First-principles data

iron digermanide (FeGe₂) (Fmmm), (001) biaxial strain, ε = +2% | PBEsol | mean atomic volume: 14 Å^3/atom
Ni1 Pt1 Si2 (Pmn2₁), +3% uniaxial strain parallel to [010] | CHGNet 0.3.0 (machine-learned potential) | mean atomic volume: 14 Å^3/atom
Hf1 Ni2 Si3 Ti2 (Pm) | PBEsol | mean atomic volume: 14 Å^3/atom
rutile NbO2 (P42/mnm) | PBEsol | mean atomic volume: 12 Å^3/atom [lab value: NbO2 (I41/a): volume 11.72 Å³/atom (diffraction)]
CoAgCu2Al6 (P3m1) | PET-OMAD-S (machine-learned potential) | mean atomic volume: 15 Å^3/atom
Hf2SnGeO8 (Immm), -2.4% uniaxial strain along [100] | PBEsol | mean atomic volume: 11 Å^3/atom
Cd3 Pd1 (Pm3̄m) | MACE-MPA-0 (machine-learned potential) | mean atomic volume: 19 Å^3/atom
Ge1 O8 Ti1 Zr2 (Cm), 10 GPa | rigid-ion Morse (force field) | mean atomic volume: 13 Å^3/atom
Au1 O2 Sb1 (P3m1) | PBEsol | mean atomic volume: 16 Å^3/atom
Cl1 P1 Sr1 (I4mm) | PBEsol | mean atomic volume: 28 Å^3/atom
Cd1 In4 O8 Zn1 (F4̄3m), 20 GPa | r²SCAN | mean atomic volume: 12 Å^3/atom
barium copper tin selenide (BaCu₂SnSe₄) (Ama2), (001) biaxial strain, ε = -3% | PBE | mean atomic volume: 26 Å^3/atom [lab value: unstrained BaCu2SnSe4 (Ama2): volume 26.37 Å³/atom (298 K, diffraction)]